When Co5Pt2 intermetallic in C2/m is calculated with PBEsol+DMFT, the calculated E_gap is 0.0 eV. We ran HSE06 on the Se_Rh^0 defect (6-fold site) in rhodium palladium selenide Rh5PdSe8 in I-4m2 (28-atom cell) and found that its density of states N(E) averaged over approximately E_F ± 0.4 eV is 0.366 states/eV per atom. When the (001) surface of Sc5ZrRu6 in Immm (13.5 Å film) is calculated with HISS, the density of states N(E) averaged over approximately E_F ± 0.2 eV is 0.371 states/eV per atom. We ran LDA on Hg substituting for Bi in Bi4Si3O12 in I-43d (1 in 8) (remark: doubtful) and found that its M_tot per cell is 0.309 Bohr magnetons and its largest single-site spin moment (m_max) is 0.019 Bohr magnetons. We ran HSE06 on MgPt7Ge2Bi2 in Fmmm and found that its density of states N(E) averaged over approximately E_F ± 0.4 eV is 0.406 states/eV per atom. When neutral Y on the Ra site in cubic Ra₂YMoO₆ in Fm3̄m, cubic (relative to the pure elements, supercell of 30 atoms) is calculated with HSE06 (remark: doubtful: it includes the strain energy of another functional's geometry), the formation energy is 1.5 eV. When the (10-10) surface of scandium zirconium oxide Sc2ZrO in P63/mmc (10.9 Å film) is calculated with LDA, the density of states N(E) averaged over approximately E_F ± 0.2 eV is 1.018 states/eV per atom. We ran CAM-B3LYP on the Cr_Sc^0 defect in scandium indium chromium sulfide ScIn2CrS6 in R3 (40-atom cell) and found that its calculated largest E_g near the Fermi energy is 4.672 eV, its calculated energy of the lowest unoccupied state relative to the highest occupied state is 4.672 eV, its M_tot per cell is 15 Bohr magnetons and its largest single-site spin moment (m_max) is 3.011 Bohr magnetons. When ordered Mg0.25Hg0.25Zn0.5Te0.5Se0.5 in C2 is calculated with HSE06, the formation energy from the elements is -0.7 eV per atom. We ran PBEsol on Sc2SbBi in P63/mmc and found that its formation energy from the elements is -0.9 eV per atom. We ran PBEsol on the Zn_Al defect in hafnium aluminum nitride Hf3AlN2 in P63/mmc (1 in 8) and found that its substitution energy is 0.9 eV. We ran PET-OMAD-S+D3(BJ) (machine-learned potential) on YWN3 in Pmc21 (remark: doubtful: it relaxed to a cell whose proportions differ from the given one's by over 8%) and found that its formation energy from the elements is -1.2 eV per atom. We ran r2SCAN on Zn6S5Se in C222 and found that its arithmetic mean of the Voigt and Reuss shear moduli is 34.70 GPa, its VRH-averaged elastic modulus E is 90.38 GPa, its Poisson's ratio (Voigt–Reuss–Hill average) is 0.302, its polycrystalline longitudinal elastic wave velocity v_l is 5.302 km s⁻¹, its S-wave velocity of the polycrystalline material is 2.823 km s⁻¹ and its θ_D from elastic constants is 345.5 K. When ordered Si0.5Ge0.5BiTe3 in P31m is calculated with r2SCAN+D3(BJ), the direction-averaged hole mass m_h (harmonic mean) is 0.601 m₀, the arithmetic mean of the Voigt and Reuss shear moduli is 12.66 GPa, the VRH-averaged elastic modulus E is 32.06 GPa, the energy relative to the composition-weighted average of SiBiTe3 and GeBiTe3 in their P-31m forms is 0.002 meV/atom and the Poisson's ratio (Voigt–Reuss–Hill average) is 0.266. When the (001) surface of lutetium zirconium oxide Lu2ZrO5 in Cmcm (10.7 Å film) is calculated with HSE06, the calculated smallest valence-to-conduction band gap at the same k-point is 4.600 eV. We ran r2SCAN on the (110) surface of Cu2SnSSe2 in Cmc21 (5.9 Å film) and found that its surface energy σ is 0.4 J/m^2. When ordered Ba0.5Ca1.5Ag2SeTeF2 in I4mm is calculated with SevenNet-l3i5 (machine-learned potential), the bulk modulus B_0 is 49 GPa. When the Vac_Sc^0 defect in yttrium scandium indium nitride YSc2InN4 in Pmmm (32-atom cell) is calculated with PBEsol (remark: doubtful: the moment doesn't fit the electron count, so bands are partly filled on this k-mesh), the M_tot per cell is 1.758 Bohr magnetons and the largest single-site spin moment (m_max) is 0.129 Bohr magnetons. When a neutral Ca-on-Sr antisite in SrCaRu2Ge2 in P4mm (24-atom cell) is calculated with N12, the density of states N(E) averaged over approximately E_F ± 0.4 eV is 0.499 states/eV per atom. We ran r2SCAN+D3(BJ) on the (010) surface of bismuth selenide iodide (BiSeI) in Pnma (4.2 Å film) and found that its electron affinity χ is 4.0 eV. Measurements on BiSeI (Pnma) find an electron affinity of 4.1 eV (film, UPS ionisation energy minus the measured optical gap). When the Sb_S defect (site 3 of 8) in niobium tin sulfide NbSn3S8 in P3m1 (1 in 24) is calculated with rVV10 (remark: doubtful: the cells may differ in a second way, such as a distortion that only some of them made, so their differences needn't come from the stated change), the substitution energy is 2.1 eV. When the (101) surface of MnFe2F8 in I-42m (8.7 Å film) is calculated with BEEF-vdW (remark: not the ground state; doubtful: the result may owe much to the strain of another method's geometry), the net magnetization is 1.3 μ_B/atom. When SrCa4Ag2 intermetallic in P21/m is calculated with r2SCAN, the closest atom–atom distance is 3.074 Å. When the Zn_Cu defect in Ti2Pt2NiCuAl2 in P-4m2 (1 in 4) is calculated with r2SCAN, the substitution energy is 0.1 eV. We ran PBEsol on Sr2MgNiIn6 intermetallic in P-3m1 and found that its formation energy from the elements is -0.3 eV per atom. We ran r2SCAN on the Se_N defect (site 1 of 4) in Hf3N2O3 in Cm (1 in 8) (remark: doubtful: a label or description may not fit the structure that was computed) and found that its mean distance between the dopant and its 4 nearest neighbours is 2.754 Å. We ran SevenNet-0 (machine-learned potential) on Ti2Pd3 intermetallic in Cmcm and found that its formation energy from the elements is -0.6 eV per atom. When ordered Sn0.75Ge0.25Te0.625Se0.375 in Immm is calculated with optB88-vdW (remark: doubtful: it includes the strain energy of another functional's geometry), the formation energy from the elements is -0.3 eV per atom. When the Ba_Sr defect (site 3 of 3) in ordered Sr0.75Ca0.25FeO3 in Amm2 (1 in 6) is calculated with PBEsol, the density of states N(E) averaged over approximately E_F ± 0.4 eV is 0.256 states/eV per atom, the DOS spin polarization near E_F is -32.51 %, the M_tot per cell is 26.39 Bohr magnetons and the largest single-site spin moment (m_max) is 2.603 Bohr magnetons. When the (010) surface of strontium zinc oxide Sr2Zn3O5 in Immm (6.3 Å film) is calculated with PBEsol, the calculated E_gap is 1.3 eV. We ran PET-MAD-S 1.6 (machine-learned potential) on the platinum telluride PtTe5 in Cmmm and found that its V/N is 31 A^3/atom. We ran HSE06 on the (001) surface of BaAg2GeS4 in I222 (8.0 Å film) and found that its surface energy σ is 0.3 J/m^2.